Formula	Symmetry	experimental value	Functional	Calculated E_gap [eV]
Pd2S	I41/a	-	r²SCAN+rVV10	0.00
HfAuNaO3	Cm	-	DFT-r2SCAN	1.82
SbI2Cl	P2_1	-	r²SCAN+rVV10	2.15
rubidium cyanate (RbOCN)	Pbcm	-	r²SCAN+rVV10	5.22
spinel Rh2LiO4	-	-	DFT-PBEsol	0.00
CdSrCs2I6	P2_1/c	-	DFT-HSE06	3.43
Th2SbON	P3m1	-	DFT-HSE06	0.24
W2PdMgO8	P4_2/mmc	-	evGW0	5.20
columbite-type zinc metavanadate	-	ZnV2O6 (C2/m): band gap 2.09 eV (powder, diffuse reflectance)	DFT-HSE06	3.49
RuZnY2O6	Ibca	-	DFT-r2SCAN	0.84
bismuth oxide (Bi2O3)	Fdd2	Bi2O3 (phase not stated): band gap 2.8 eV (n-type)	G0W0 with spin-orbit coupling	3.05
Al3ScC3	Pnma	-	DFT-r2SCAN	0.43